CuAl2-type Zr$_2$Ni was studied in PBE, where its density of states N(E) averaged over approximately E$_F$ ± 0.4 eV equals 1.178 states/eV per atom.
Within PBE+D3(BJ), the (110) surface of zinc-blende MgSe (F-43m) (8.4 Å film) is found to have a CBM depth below vacuum of 3.49 eV.
Within PBEsol, a (110)-oriented surface of monoclinic sodium hydroxide (9.4 Å thick layer) is found to have a surface energy per unit area of 0.17 J/m^2.
A neutral vacancy on the Se sublattice (VSe) (site 1 of 3) in Mo$_4$S$_5$Se$_3$ (P3m1, trigonal) (calculated in a cell of 36 atoms) was studied in HSE06@PBE, where its theoretical largest E$_g$ near the Fermi energy equals 0.841 eV and its theoretical HOMO-LUMO gap equals 0.841 eV.
zinc-blende gallium(III) arsenide (F-43m, cubic) was studied in GFN1-xTB (tight binding), where its atomic volume equals 24.1 Å³ per atom. Measurements on it find a volume of 22.59 Å³/atom (diffraction).
Within PBEsol, a neutral Zn vacancy in C15 HfZn2 (Fd-3m) (24-atom cell) is found to have a density of states N(E) averaged over approximately E$_F$ ± 0.4 eV of 0.949 states/eV per atom.
Within LDA, a (11-20) film of CoPt (about 8 Å thick ({110} on the underlying cubic axes), with Ir for the outermost Co) is found to have a density of states N(E) averaged over approximately E$_F$ ± 0.2 eV of 1.460 states/eV per atom, an electron spin polarization in an energy window around E$_F$ of -23.72 % and a maximum site-projected spin moment of 1.801 Bohr magnetons.
Within PBE, NiFe (R-3m, rhombohedral) is found to have an a of 2.516 angstrom, a cell length c of 12.39 angstrom, a calculated density of 8.399 g/cm3, a mean nearest-neighbour distance of 2.516 angstrom and a shortest interatomic contact of 2.516 angstrom. Measurements on NiFe (tetrataenite, P4/mmm) find a density of 8.28 g/cm³.
CsKF$_2$ (P4/mmm, tetragonal) was studied in SCAN (remark: doubtful: it includes the strain energy of another functional's geometry), where its formation energy from the elements equals -2.85 eV per atom.
Within PW91, a (010)-oriented surface of WGeSi (Cmcm, orthorhombic) (8.1 Å thick layer) is found to have a density of states N(E) averaged over approximately E$_F$ ± 0.2 eV of 0.586 states/eV per atom.
Within HSE06, a (11-20)-oriented surface of Al$_2$NP (P3m1, trigonal) (8.7 Å thick layer) is found to have a CBM depth below vacuum of 3.59 eV.
A (10-10)-oriented surface of α-sodium disulfide (P-62m, hexagonal) (11.0 Å thick layer) was studied in PBE0@PBE, where its ionization potential equals 4.75 eV.
Within LDA, a 2D form of GeBiSbTe4 (P2/m) (1 layer) is found to have a CBM depth below vacuum of 4.38 eV.
A (010)-oriented surface of CsCNO (Pnma, orthorhombic) (9.6 Å thick layer) was studied in HSE06@PBE, where its theoretical minimum direct band gap equals 5.682 eV.
Within LAK, a (11-20)-oriented surface of O3-type sodium chromium disulfide (7.1 Å thick layer) is found to have an ionization potential of 4.77 eV.
Cd2MgZnTe4 (I-4) was studied in PBE, where its calculated density equals 5.037 g/cm3, its mean nearest-neighbour distance equals 2.748 angstrom, its a equals 6.480 angstrom, its cell length c equals 12.95 angstrom, its average distance from Zn to its 4 nearest neighbors equals 2.689 angstrom and its average distance from Mg to its 4 nearest neighbors equals 2.810 angstrom.
Within PBE, SrCd2As2 (P-3m1) is found to have an atomic volume of 26.5 Å³ per atom.
A neutral vacancy on the H sublattice (VH) in fluorite-type lanthanum dihydride (Fm-3m, cubic) (supercell of 48 atoms, under hydrogen-rich conditions) was studied in PBEsol, where its defect formation energy equals 1.46 eV.
Within LDA, a sheet of ZrAsBr (P3m1) (1 layer) (remark: doubtful) is found to have a hole eff. mass (directional harmonic avg.) of 0.685 m0.
Within r²SCANh, a (100)-oriented surface of HfSi$_4$C$_5$ (I-4, tetragonal) (7.1 Å thick layer) (remark: doubtful: the step to a band edge, which was taken from another method's bands, may not hold here) is found to have a theoretical band gap of 0.46 eV.
Within PBE, a Mn-on-Si substitution (MnSi) (site 1 of 3) in Si$_3$Ge$_5$ (P3m1, trigonal) (1/12 substitution) (remark: doubtful: the moment doesn't fit the electron count, so bands are partly filled on this k-mesh) is found to have a theoretical HOMO-LUMO gap of 0.000 eV.
Within PBEsol, SnGeO$_4$ (P2$_1$/c, monoclinic) is found to have an a of 5.474 angstrom, a lattice constant b of 4.637 angstrom, a cell length c of 5.486 angstrom, a calculated density of 6.572 g/cm3, a mean nearest-neighbour distance of 1.919 angstrom and a conventional unit cell angle β of 112.1 °.
Within PBEsol, a (10-10)-oriented surface of Li$_2$HfF$_6$ (lithium hexafluorohafnate) (P-31m, trigonal) (8.6 Å thick layer) is found to have a mean nearest-neighbour distance of 1.945 angstrom, a slab thickness between the outermost nuclei of 7.130 angstrom and a shortest interatomic contact of 1.874 angstrom.
A two-dimensional crystal of MoO$_2$Br$_2$ (molybdenum dibromide dioxide) (Cc, monoclinic) (1 layer thick) was studied in vdW-DF2, where its hole eff. mass (directional harmonic avg.) equals 1.184 m0.
Within PBE, a Ga-on-Si substitution (GaSi) (site 4 of 4) in SnSiC$_2$ (P3m1, trigonal) (25% Ga doping) is found to have an a of 3.370 angstrom, a cell length c of 22.37 angstrom, a mean dopant-site bond length (CN = 4) of 2.081 angstrom and a relative change in volume per atom of 2.834 %.
A (110)-oriented surface of GeSe$_2$ (germanium diselenide) (I-42d, tetragonal) (10.7 Å thick layer) was studied in HSE06, where its CBM depth below vacuum equals 4.47 eV.
The (0001) surface of WRu3 (P63/mmc) (8.6 Å film) was studied in WC (remark: doubtful: it includes the strain energy of another functional's geometry), where its surface energy per unit area equals 2.76 J/m^2.
Within PBEsol, a (010)-oriented surface of CoAg$_2$Cu (C2/m, monoclinic) (5.4 Å thick layer) is found to have a magnetization M of 0.44 μB/atom.
Sc$_2$In$_4$O$_9$ (Cm, monoclinic) was studied in PBE, where its electron effective mass m* equals 0.26 m0.
Within r2SCAN, a (110)-oriented surface of zinc-blende boron phosphide (9.6 Å thick layer) is found to have a theoretical minimum direct band gap of 1.796 eV. Experimentally, BP (F-43m) has a smallest direct gap of 4.25 eV (film, photo- and electroreflectance).
Within PBEsol, a neutral Te-on-Zn antisite (site 6 of 6) in Zn2STe (P3m1) (36-atom cell) is found to have a theoretical HOMO-LUMO gap of 0.000 eV.
Within PET-OMat-S (machine-learned potential), a (100)-oriented surface of MnP-type nickel germanide (5.3 Å thick layer) is found to have a surface energy per unit area of 1.52 J/m^2.